1. ZnAgNi2 [#123]: DFT (PBEsol) computed E_gap 0.0 eV
2. PdScAs [#216], using the ScPdSb cell parameters: mBJ computed E_gap 0.4 eV
3. PtSnTiS6 [#146]: r²SCAN0 computed E_gap 2.3 eV
4. Ir9CdMg2 [#44]: HSE06 hybrid DFT computed E_gap 0.0 eV
5. MgCaSrS3 [#15]: PBEsol+D3(BJ) computed E_gap 2.4 eV
6. Sr3BaO4 [#221], at p = 6 GPa: MS-B86bl computed E_gap 2.7 eV
7. Pd2In3 [P-3m1], -2.4% biaxial strain in the (0001) plane: HSE03 computed E_gap 0.0 eV
8. RbLiO2 [P63/mmc]: HSE06 hybrid DFT computed E_gap 3.1 eV
9. InHg2CuSe4 [#82], +0.5% (001) biaxial strain: DFT (PBEsol) computed E_gap 0.0 eV
10. Ga3CuP2Te2 [#115]: r2SCAN meta-GGA computed E_gap 0.6 eV
11. Ba2BiTaO6 [C2/m], +3% biaxial strain in the (100) plane: DFT (PBEsol) computed E_gap 2.3 eV; vs expt.: Ba2BiTaO6 (R-3): band gap = 3.2 eV (film, 40 nm, optical absorption)
12. GaZnAgTe3 [#1]: mBJ computed E_gap 0.8 eV